Simulation summary

the dhcp palladium(0001) surface in P6_3/mmc, no. 194 (film thickness 11.3 Å) was studied in PBE, where its calculated E_g equals 0.00 eV. Measurements on bulk Pd (phase not stated) find a band gap of 0 eV (a metal, no gap). Within r²SCAN+D3(BJ), the Cd2ZnS2Se(100) surface in I-4m2, no. 119 (film thickness 8.1 Å) is found to have a calculated E_g of 1.97 eV. CdHg3I3Br5 in Pmm2, no. 25 was studied in HSE06@PBE, where its calculated E_g equals 2.12 eV. Within vdW-DF-cx, the Mg2Be4P3N(010) surface in Cm, no. 8 (film thickness 3.5 Å) is found to have a calculated E_g of 2.47 eV. the Pt2Pd3(001) surface in Immm, no. 71 (film thickness 20.9 Å) was studied in PBE, where its calculated E_g equals 0.00 eV. Within PBE, Cd8Se4TeS3 in R3m, no. 160 is found to have a calculated E_g of 0.42 eV. Cs2PtCl6 in Fm-3m was studied in HSE06@PBE, where its calculated E_g equals 3.45 eV. When Cs2PtCl6 (Fm-3m) is measured, the optical gap is 2.16 eV (powder). Within AM05, ordered Si0.875Ge0.125 in P-43m, no. 215 is found to have a calculated E_g of 0.35 eV. Within PBE0@PBE, a two-dimensional crystal of SnGeBi4Te8 in C2/m, no. 12 (layer number N = 1) is found to have a calculated E_g of 1.61 eV. zirconium silicate in Cmmm, no. 65 was studied in HSE06@PBE, where its calculated E_g equals 3.34 eV. Measurements on ZrSiO4 (amorphous) find a band gap of 6.0 eV. ordered Sn0.5Ge0.5Se in P2_1/m, no. 11 was studied in HSE06@PBE, where its calculated E_g equals 0.99 eV. the corundum-type indium(III) oxide(0001) surface in R-3c, no. 167 (film thickness 4.9 Å) was studied in LAK, where its calculated E_g equals 1.69 eV. Experimentally, bulk In2O3 (corundum type, R-3c) has a band gap of 3.0 eV (approximate). Within PBE+D3(BJ), a sheet of Sb4SSeTe4 in C2/m (2 layers) is found to have a calculated E_g of 0.41 eV. Within PBEsol, the AgCuSn(001) surface in I4/mmm, no. 139 (film thickness 6.4 Å) is found to have a calculated E_g of 0.00 eV. Within HSE06@PBE, the wurtzite gallium nitride(10-10) surface (film thickness 8.3 Å) is found to have a calculated E_g of 2.86 eV. In experiments on bulk GaN (wurtzite, P63mc), the band gap is 3.5 eV. the chalcopyrite cadmium germanium phosphide(110) surface (film thickness 10.1 Å) was studied in r2SCAN, where its calculated E_g equals 1.10 eV. Measurements on bulk CdGeP2 (I-42d) find a band gap of 1.8 eV. the wurtzite cadmium sulphide(10-10) surface in P6_3mc, no. 186 (film thickness 3.6 Å) was studied in GLLB-SC, where its calculated E_g equals 3.57 eV. Experiment gives bulk CdS (P63mc) a band gap of 2.42 eV (bulk). The (010) surface of orthorhombic Sr2Si in Pnma (7.7 Å film) was studied in HSEsol, where its calculated E_g equals 0.26 eV. the zinc-blende aluminum phosphide(110) surface in F-43m, no. 216 (film thickness 5.8 Å) was studied in HSE06@PBE, where its calculated E_g equals 1.13 eV. In experiments on bulk AlP (F-43m), the band gap is 2.45 eV (300 K, indirect). ZB gallium arsenide was studied in HSE06@PBE, where its calculated E_g equals 0.85 eV. In experiments on it, the band gap is 1.42 eV (300 K, bulk). Within HSEsol, a (001)-oriented slab of scandium nitride (thickness ≈ 9 Å, Y substituted for the outermost Sc) is found to have a calculated E_g of 1.00 eV. Nb2CN in Pmmn was studied in r2SCAN, where its calculated E_g equals 0.00 eV. Within HSE06@PBE, InGaAl3Sb5 in Cm, no. 8 is found to have a calculated E_g of 1.24 eV. Within SCAN, a sheet of MoSe2 in P21/m (4 layers) is found to have a calculated E_g of 0.00 eV. When MoSe2 (monolayer, P63/mmc) is measured, the optical gap is 1.57 eV (monolayer, 300 K, photoluminescence).